{"formula": "orthorhombic ZnGeN2", "sg": "#33", "xc": "DFT-PBE", "V/N [A^3/atom]": 11.7, "experiment": "volume 11.40 Å³/atom (diffraction)"}
{"formula": "Bi3Se2S", "sg": "#164", "xc": "DFT-PBEsol", "V/N [A^3/atom]": 26.0}
{"formula": "Ta2Se8I", "sg": "#97", "xc": "MACE-MPA-0 (machine-learned potential)", "V/N [A^3/atom]": 28.9}
{"formula": "CdI2-type MgBr2", "sg": "#164", "xc": "PBE+D3(BJ)", "V/N [A^3/atom]": 26.3}
{"formula": "Ni", "sg": "Fm-3m", "xc": "DFT-PBEsol", "V/N [A^3/atom]": 10.4, "experiment": "volume 10.94 Å³/atom (293 K, diffraction)"}
{"formula": "BaCaRu2O6", "sg": "#225", "xc": "DFT-PBE", "V/N [A^3/atom]": 12.6}
{"formula": "MoReS4", "sg": "Cm", "xc": "PBE+D3(BJ)", "V/N [A^3/atom]": 17.0}
{"formula": "Ba6SiGeO10", "sg": "I-42m", "xc": "rigid-ion Morse (force field)", "V/N [A^3/atom]": 17.3}
{"formula": "ZrSn2S6", "sg": "#12", "xc": "rev-vdW-DF2", "V/N [A^3/atom]": 23.0}
{"formula": "ZrGe2Si3N8", "sg": "#12", "xc": "DFT-PBE", "V/N [A^3/atom]": 10.0}
{"formula": "W2MoGeSi5", "sg": "#8", "xc": "PET-MAD-S 1.6 (machine-learned potential)", "V/N [A^3/atom]": 13.6}
{"formula": "ZnSnAsP", "sg": "#9", "xc": "PET-MAD-S 1.6+D3(BJ) (machine-learned potential)", "V/N [A^3/atom]": 23.5}
{"formula": "YInGa4Al2N8", "sg": "Cm", "xc": "DFT-PBE", "V/N [A^3/atom]": 12.7}
{"formula": "LaTiO3", "sg": "#140", "xc": "DFT-r2SCAN", "V/N [A^3/atom]": 12.2, "experiment": "LaTiO3 (Pm-3m): volume 12.05 Å³/atom (diffraction)"}
{"formula": "MnAsO3", "sg": "#160", "xc": "PET-OMat-S (machine-learned potential)", "V/N [A^3/atom]": 13.6}
{"formula": "V2CoNiSi2", "sg": "#115", "xc": "DFT-PBE", "V/N [A^3/atom]": 13.5}